{"formula": "cubic francium thallium gallium chloride Fr2TlGaCl6", "sg": "Fm-3m", "xc": "hybrid DFT (HSE06)", "compression modulus [GPa]": 19}
{"formula": "LaAuOS", "sg": "Cmme", "xc": "hybrid DFT (HSE06)", "computed direct band gap [eV]": 1.707, "direction-averaged hole mass mh (harmonic mean) [m0]": 0.329}
{"formula": "tetragonal Au2HgSiTe4", "sg": "I-42m", "xc": "MACE-MPA-0 (machine-learned potential)", "elastic stiffness constant C44 [GPa]": 14.18, "Poisson's ratio (Voigt–Reuss–Hill average)": 0.385, "isotropic aggregate VP [km/s]": 2.755, "shear sound speed (polycrystalline) [km/s]": 1.193, "θD from the mean sound velocity [K]": 126.3}
{"formula": "Mg2OS", "sg": "Pmmn", "case": "+0.8% biaxial strain in the (001) plane", "xc": "DD-PBE0", "computed direct band gap [eV]": 4.869}
{"formula": "tetragonal calcium copper nickel phosphide CaCuNiP2", "sg": "I-4m2", "xc": "DFT (r2SCAN)", "(ρλ)_c [10⁻¹⁶ Ω m²]": 15.85}
{"formula": "orthorhombic Y2Fe4Si3Ge", "sg": "Amm2", "case": "(001) biaxial strain, ε = +2.4%", "xc": "MS1", "computed band gap [eV]": 0.0}
{"formula": "rhombohedral Cd4ZnSTe4", "sg": "R3m", "case": "(11-20) biaxial strain, ε = -1%", "xc": "DFT-PBEsol", "volume per atom [Å3/atom]": 31}
{"formula": "orthorhombic ordered Mn2Ga0.5Al0.5", "sg": "Cmmm", "case": "(001) biaxial strain, ε = -2.4%", "xc": "PET-OMat-S (machine-learned potential)", "lowest optical phonon frequency at Γ (imaginary shown as negative) [cm⁻¹]": 209.5}
{"formula": "orthorhombic chromium sulfide bromide", "sg": "Pmmn", "xc": "MACE-MPA-0 (machine-learned potential)", "remark": "doubtful: it includes the strain energy of another functional's geometry", "E_form [eV per atom]": -0.8}
{"formula": "hexagonal yttrium fluorosulfide", "sg": "P-6m2", "measured": "YSF (hexagonal β, P63/mmc): density 3.93 g/cm³ (293 K, directly measured, not X-ray, direct density measurement)", "xc": "DFT (r2SCAN)", "mass per unit volume [g/cm^3]": 4.598, "mean NN distance [Å]": 2.488, "a [Å]": 3.903, "c [Å]": 3.832, "mean S-site bond distance (CN = 12) [Å]": 2.958}
{"formula": "rock-salt calcium telluride", "sg": "Fm-3m", "case": "ε_biax = +4.5% in the (110) plane, all other strains zero", "measured": "unstrained CaTe (Fm-3m): optical gap 4.1 eV", "xc": "DFT-PBEsol", "computed band gap [eV]": 1.4}
{"formula": "Nb2SeS3", "sg": "Cm", "xc": "DFT (LDA)", "near-Fermi-level density of states (DOS, window half-width ≈ 0.4 eV) [states/eV per atom]": 0.697}
{"formula": "LaBiCu2O2Te2", "sg": "P4mm", "xc": "MACE-MPA-0 (machine-learned potential)", "remark": "without LO-TO splitting", "highest Γ-point phonon frequency [cm⁻¹]": 342}
{"formula": "RhIrNi2Al4", "sg": "Pmm2", "xc": "MACE-MPA-0 (machine-learned potential)", "compression modulus [GPa]": 195}
{"formula": "monoclinic Sb2OSe2", "sg": "C2/m", "xc": "HSE06+D3(BJ)", "remark": "doubtful", "electron band mass [m0]": 0.26}
{"formula": "monoclinic intermetallic CaCu2Sn2", "sg": "C2/m", "case": "uniaxial [001] strain of -1.5%", "xc": "hybrid DFT (HSE06)", "lowest optical phonon frequency at Γ (imaginary shown as negative) [cm⁻¹]": 95.86}
{"formula": "monoclinic PoCl", "sg": "C2/m", "case": "ε_biax = +2.25% in the (001) plane, all other strains zero", "xc": "r2SCAN+rVV10", "E_strain [meV/atom]": 6.190, "half-trace of the in-plane stress tensor (compression negative) [GPa]": 1.310}
{"formula": "tetragonal intermetallic Ca10CuAg", "sg": "I4/mmm", "xc": "DFT-PBEsol", "volume per atom [Å3/atom]": 34}
{"formula": "rhombohedral MgInGaHfO6", "sg": "R3", "xc": "AK13", "electron band mass [m0]": 0.45}
{"formula": "trigonal ordered Si0.5Ge0.25Sn0.25", "sg": "P3m1", "xc": "DFT-PBEsol", "volume per atom [Å3/atom]": 24}
{"formula": "rhombohedral ordered Cs0.8Li0.2I", "sg": "R-3m", "xc": "EV93", "computed band gap [eV]": 4.2}
{"formula": "tetragonal rubidium indium sulfide RbInS2", "sg": "I4/mcm", "xc": "DFT-PBEsol", "remark": "without LO-TO splitting", "highest Γ-point phonon frequency [cm⁻¹]": 330}
{"formula": "monoclinic scandium yttrium nitride Sc5YN6", "sg": "P2/m", "xc": "DFT-PBEsol", "compression modulus [GPa]": 203}
{"formula": "trigonal strontium calcium telluride Sr2CaTe3", "sg": "P-3m1", "xc": "MACE-MPA-0 (machine-learned potential)", "compression modulus [GPa]": 34}